orthorhombic Hf1 O8 Ti1 Zr2 (Pmm2, No. 25), external pressure of 10 GPa | DFT (PBE) | average volume per atom 11 A^3/atom
MoP (P-6m2) | PET-OMAD-S (machine-learned potential) | bulk modulus B0 218 GPa [experiment: bulk modulus = 213 GPa (WC-type hexagonal, powder, 300 K, high-pressure synchrotron XRD)]
tetragonal Cu1 In4 (I4/mmm, No. 139), +1.5% strain applied along the [100] axis | DFT (r2SCAN) | DOS within ~0.2 eV of EF 0.373 states/eV per atom
HfZr3CN3 (R3m) | PET-MAD-S 1.6 (machine-learned potential) (remark: without LO-TO splitting) | ω_max(Γ) 555 cm-1
trigonal As1 S2 Se2 V1 (P3m1, No. 156) | DFT (LDA) | net magnetic moment μ 0.1 μ_B/atom
monoclinic In1 Li2 O8 V3 (C2/m, No. 12) | DFT (r2SCAN) | net magnetic moment μ 0.3 μ_B/atom
spinel Sn3N4 (Fd-3m) | PBE0@PBE | computed energy gap 2.2 eV [experiment: band gap = 1.6 eV (γ, spinel, direct, approximate)]
ordered Cd₀.₅Zn₀.₅Cl₂, two-dimensional structure, biaxially strained in plane by +3.6% | HSE06@PBE | ionization potential (IP) 9.0 eV
CaMgAsI (Pmm2) | PET-OMat-S (machine-learned potential) | bulk modulus B0 23 GPa
orthorhombic Br2 Pb1 (Cmce, No. 64), (001) biaxial strain, ε∥ = +3%, ε⊥ = 0 | DFT (r2SCAN) | computed smallest valence-to-conduction band gap at the same k-point 3.075 eV [experiment: unstrained Br2 Pb1 (Pnma): optical gap = 3.93 eV (8 K, two-photon excitation spectroscopy)]
A-type Sc₂O₃ | DFT (PBEsol) | minimum optical phonon frequency ω_min at the Γ point (imaginary modes negative) 186.9 cm-1 | direction-averaged optical dielectric constant 5.195 | long-wavelength index of refraction (isotropic average) 2.279 | birefringence (ne − no) -0.108 [experiment: Sc2O3 (Ia-3): electronic permittivity = 3.96 (square of refractive index), refractive index = 1.96 (polycrystal, at 1060 nm)]
tetragonal BiOBr (P4/nmm, No. 129), biaxially strained by +0.8% in the (001) plane | HSE06@PBE | computed smallest valence-to-conduction band gap at the same k-point 3.165 eV [experiment: unstrained BiOBr (P4/nmm): smallest direct gap = 3.0 eV (293 K, optical absorption)]